{"compound": "Ti2Ru4AgAl3", "space_group": "P4mm, no. 99", "method": "DFT-HSE06", "remark": "doubtful: it includes the strain energy of another functional's geometry", "formation energy from the elements [eV per atom]": -0.81}
{"compound": "VCu2", "space_group": "Immm", "method": "HISS", "mean density of states in a window of roughly ±0.2 eV centred on E_F [states/eV per atom]": 0.293, "⟨v_F⟩ [10⁵ m/s]": 5.397}
{"compound": "Mg2Zn2STe3", "space_group": "Pmm2, no. 25", "system": "+2% axial strain in the [100] direction", "method": "PET-MAD-S 1.6 (machine-learned potential)", "energy difference ΔE with respect to the unstrained lattice [meV atom⁻¹]": 1.891, "uniaxial stress σ (positive in tension) [GPa]": 1.034}
{"compound": "FeGaSi", "space_group": "F-43m, no. 216", "system": "cell parameters taken from FeGaGe", "method": "DFT-HSE06", "remark": "doubtful: the cells may be in different spin or electronic states, so their differences needn't come from the stated change", "magnetization M [μB/atom]": 0.71}
{"compound": "Ti2NbMoN4", "space_group": "P-6m2, no. 187", "method": "OFR2", "volume [Å³/atom]": 10.0}
{"compound": "IrPtGeSi", "space_group": "Pmn21", "method": "HISS+SOC", "calculated energy band gap [eV]": 0.00}
{"compound": "Ba2Au2CoO2Se2", "space_group": "I4/mmm, no. 139", "method": "DFT-HSE06", "remark": "doubtful: it relaxed to a cell whose proportions differ from the given one's by over 8%", "formation energy from the elements [eV per atom]": -1.38}
{"compound": "ZnSe", "space_group": "R3m", "system": "-2% biaxial strain in the (0001) plane", "method": "DFT-PBEsol", "remark": "without LO-TO splitting", "maximum zone-center phonon frequency (no LO-TO splitting) [cm-1]": 242, "lab value": "unstrained ZnSe (zincblende, F-43m): highest zone-centre phonon 207 cm⁻¹ (Raman scattering)"}
{"compound": "CuAl3P2Se2", "space_group": "P-4m2", "method": "DFT (LDA)", "hole conductivity effective mass (directional harmonic mean) [mₑ]": 0.489, "modulus of rigidity (Hill average) [GPa]": 37.44, "VRH-averaged elastic modulus E [GPa]": 97.95, "elastic constant C11 [GPa]": 146.2, "elastic constant C12 [GPa]": 42.30}
{"compound": "In2Ga2NAs3", "space_group": "Cm, no. 8", "method": "r2SCAN+D4", "mixing energy relative to Ga4NAs3 and In4NAs3 in the Cm structure [meV atom⁻¹]": -16.57}
{"compound": "CsRbLi4BiSb", "space_group": "Pmm2, no. 25", "system": "P = 4 GPa", "method": "LDA (VWN)", "calculated energy band gap [eV]": 0.72}
{"compound": "YTiAl4", "space_group": "F-43m, no. 216", "method": "DFT-PBEsol", "mean density of states in a window of roughly ±0.2 eV centred on E_F [states/eV per atom]": 0.484, "modulus of rigidity (Hill average) [GPa]": 72.18, "VRH-averaged elastic modulus E [GPa]": 173.9, "elastic constant C11 [GPa]": 204.5, "elastic constant C12 [GPa]": 44.89, "elastic constant C44 [GPa]": 67.49}
{"compound": "TiNbVW", "space_group": "F-43m", "system": "-0.75% biaxial strain in the (001) plane", "method": "PET-OMAD-S (machine-learned potential)", "volume [Å³/atom]": 15.4}
{"compound": "Cs5K3S2Se2", "space_group": "Cm", "method": "rSCAN", "calculated direct gap E_g,dir [eV]": 2.334}
{"compound": "CdZn5Se6", "space_group": "P-4m2, no. 115", "method": "evGW0@r2SCAN", "calculated energy band gap [eV]": 2.44, "lab value": "CdZn5Se6 (alloy, F-43m): band gap 2.43 eV (295 K, free-exciton photoluminescence)"}
{"compound": "strontium aluminosilicate", "space_group": "P-3, no. 147", "system": "cell parameters taken from BaAl2Si2O8", "method": "DFT (LDA)", "calculated energy band gap [eV]": 4.64}
{"compound": "CsLiCdSe2", "space_group": "I-4m2", "method": "DFT-r2SCAN", "mean phonon thermal conductivity κ_ph at a temperature of 300 K [W/m-K]": 1.337, "lattice thermal conductivity perpendicular to the c axis at 300 K [W/m-K]": 1.589, "c-axis component of the lattice thermal conductivity tensor at 300 K [W/m-K]": 0.836, "orientation-averaged phonon thermal conductivity at 300 K for isotopically pure material [W/m-K]": 1.349}
{"compound": "PtPbF6", "space_group": "R-3, no. 148", "method": "PET-OMat-S (machine-learned potential)", "lowest optical phonon frequency at Γ (imaginary shown as negative) [cm-1]": 83.96}
{"compound": "NaK2P", "space_group": "Fm-3m, no. 225", "method": "PET-MAD-S 1.6 (machine-learned potential)", "remark": "without LO-TO splitting", "maximum zone-center phonon frequency (no LO-TO splitting) [cm-1]": 166}
{"compound": "La3YBi4", "space_group": "Cmmm", "system": "+6.75% shear strain between [100] and [001]", "method": "DFT-r2SCAN", "remark": "without LO-TO splitting", "maximum zone-center phonon frequency (no LO-TO splitting) [cm-1]": 159}
{"compound": "pyrite-type germanium dioxide", "method": "HISS", "calculated energy band gap [eV]": 4.70, "lab value": "GeO2 (rutile, P42/mnm): band gap 4.68 eV (10 K, optical absorption)"}
{"compound": "SrW2O6", "space_group": "C2/m, no. 12", "method": "BLYP", "formation energy from the elements [eV per atom]": -2.61}
{"compound": "Fr2RhF5", "space_group": "P4/mmm", "system": "-3% biaxial strain in the (001) plane", "method": "DFT-r2SCAN", "lattice strain Δd/d_0 of the (001) planes [%]": 0.931}
{"compound": "Li2SnGeS4", "space_group": "I-42m, no. 121", "method": "DFT-PBEsol", "formation energy from the elements [eV per atom]": -0.80}
{"compound": "alpha-tin monosulfide", "system": "(010) plane strained biaxially by -3.6%", "method": "MACE-MPA-0 (machine-learned potential)", "volume [Å³/atom]": 24.9, "lab value": "unstrained SnS (Pnma): volume 24.19 Å³/atom (diffraction)"}
{"compound": "InGa2Al3P6", "space_group": "Pmm2, no. 25", "method": "PET-OMAD-S (machine-learned potential)", "modulus of rigidity (Hill average) [GPa]": 39.99, "VRH-averaged elastic modulus E [GPa]": 102.5, "isotropic Poisson ratio (VRH)": 0.281, "empirically predicted hardness H_V [GPa]": 6.039, "aggregate compressional wave velocity V_P [km/s]": 6.202, "transverse wave speed c_T in a polycrystalline solid [km/s]": 3.421}
{"compound": "KSrP", "space_group": "F-43m, no. 216", "method": "DFT-HSE06", "calculated direct gap E_g,dir [eV]": 2.251}
{"compound": "CrPtS2", "space_group": "R-3m, no. 166", "method": "MVS", "mean density of states in a window of roughly ±0.2 eV centred on E_F [states/eV per atom]": 0.753, "⟨v_F⟩ [10⁵ m/s]": 3.448, "degree of spin polarisation around E_F [%]": 35.11, "largest atomic spin magnetic moment [μ_B]": 2.117}
{"compound": "3R-silver indium oxide", "system": "-3% axial strain in the [11-20] direction", "method": "DFT-PBEsol", "remark": "without LO-TO splitting", "maximum zone-center phonon frequency (no LO-TO splitting) [cm-1]": 605, "lab value": "unstrained AgInO2 (3-layer polytype, R-3m): highest zone-centre phonon 614 cm⁻¹ (powder, Raman)"}
{"compound": "tantalum", "space_group": "Im-3m, no. 229", "system": "+2.4% axial strain in the [111] direction", "method": "spline MEAM (force field)", "energy difference ΔE with respect to the unstrained lattice [meV atom⁻¹]": 7.801, "uniaxial stress σ (positive in tension) [GPa]": 5.474}
{"compound": "Ru2Rh4In5Ga", "space_group": "I4mm", "method": "DFT (LDA)", "remark": "doubtful: it includes the strain energy of another functional's geometry", "mixing energy relative to RuRh2Ga3 and RuRh2In3 in the P4/mmm structure [meV atom⁻¹]": 22.16}
{"compound": "Cr4Se5S3", "space_group": "Cm", "method": "rVV10", "electron effective mass [mₑ]": 1.40}